Simulation summary

PET-MAD-S 1.6 (machine-learned potential) run on Pd1 Y1 Zn1 (space group P-62m, no. 189), (10-10) facet, thickness t = 6.2 Å finished: surface energy = 1.51 J/m2
LDA run on MnCoGe (space group P63/mmc), (10-10) surface, 3.5 Å film finished: net moment = 1.30 μB/atom
HSE06 run on LaRhAsF (space group P4/nmm), (101) surface, 7.3 Å film (remark: doubtful: it includes the strain energy of another functional's geometry) finished: surface energy = 1.05 J/m2
PBEsol run on Mo1 Ni2 Si3 (space group Pmc2_1, no. 26), Fe_{Mo}, 1 in every 4 substituted finished: density of states within about 0.4 eV of the Fermi level = 0.321 states/eV per atom, spin polarisation near the Fermi level = 4.74 %, net spin moment of the cell = 1.192 μB, largest spin moment on one atom = 1.033 μB
WC run on MnAu7In2Sb2 (space group I4/mmm) (remark: not the ground state) finished: density of states within about 0.4 eV of the Fermi level = 0.441 states/eV per atom, spin polarisation near the Fermi level = -10.19 %, largest spin moment on one atom = 4.327 μB
EAM (force field) run on Ag4 Cu1 Pt1 (space group C2/m, no. 12) finished: volume = 15.6 Å³/atom
r²SCAN run on Pt6Ni2Al (space group C2/m), (100) surface, 8.1 Å film finished: work function = 4.77 eV
rev-vdW-DF2 run on Nb6 Rh1 W1 (space group I4/mmm, no. 139), (100) facet, thickness t = 9.1 Å finished: density of states within about 0.2 eV of the Fermi level = 0.998 states/eV per atom
PBEsol+DMFT run on Fe6 Ge1 Zn1 (space group P4/mmm, no. 123) finished: largest lasting moment of a d shell in the paramagnet = 1.862 μB, largest instantaneous moment of a d shell = 2.354 μB
r2SCAN+rVV10 run on F6 Pb1 Zr1 (space group Cmme, no. 67), (110) facet, thickness t = 12.5 Å finished: ionization energy = 8.76 eV
HSE12s run on Pd1 Sr2 (space group I4/mcm, no. 140) finished: density of states within about 0.2 eV of the Fermi level = 0.444 states/eV per atom
HSE06 run on Nb1 Ta1 W4 (space group P-3m1, no. 164), (10-10) facet, thickness t = 11.7 Å finished: calculated band gap = 0.00 eV
r²SCAN run on Ta2Nb5Rh (space group I4/mmm), neutral Ta vacancy, 32-atom cell finished: density of states within about 0.4 eV of the Fermi level = 0.879 states/eV per atom
r²SCAN run on Hf2 Ti1 Zn10 Zr7 (space group I4mm, no. 107) finished: energy of formation = -0.29 eV/atom
SOGGA run on As4 Cu1 Hf2 (space group P-4m2, no. 115), Ag_{Cu}, 1 in every 4 substituted finished: density of states within about 0.4 eV of the Fermi level = 0.233 states/eV per atom
PET-MAD-S 1.6 (machine-learned potential) run on B1 Ga1 Ta4 (space group P4/mcc, no. 124) finished: volume = 15.2 Å³/atom
r²SCAN run on Mg2 Pd3 Sn2 (space group R3m, no. 160), (11-20) facet, thickness t = 11.2 Å finished: mean distance to the nearest neighbour = 2.689 Å, distance between the film's outermost nuclei = 9.345 Å, shortest distance between two atoms = 2.599 Å
r2SCAN+D3(BJ) run on Cd1 Ge1 K2 Se4 (space group I-42m, no. 121), (100) facet, thickness t = 4.0 Å (remark: doubtful: it includes the strain energy of another functional's geometry) finished: surface energy = 0.35 J/m2
r²SCAN run on FePd6In (space group P4/mmm) finished: density of states within about 0.4 eV of the Fermi level = 0.650 states/eV per atom, spin polarisation near the Fermi level = -17.57 %, largest spin moment on one atom = 3.602 μB
PBEsol run on C1 Cr2 Zn1 (space group P6_3/mmc, no. 194) (remark: doubtful) finished: largest spin moment on one atom = 0.001 μB
optB88-vdW run on perovskite InCrO3 (remark: not the ground state) finished: largest spin moment on one atom = 2.761 μB; vs expt.: ordered moment = 2.5 μB (for Cr, at 1.5 K, by neutron diffraction, on a polycrystal)
v2-sregTM run on Ge1 Mn2 (space group I4/mmm, no. 139) finished: net moment = 1.32 μB/atom
r²SCAN run on Se3 Sr4 Te1 (space group Pmmm, no. 47) finished: calculated band gap = 2.39 eV
r²SCAN run on Ca1 Ni4 Si6 (space group I-42m, no. 121) finished: density of states within about 0.4 eV of the Fermi level = 0.329 states/eV per atom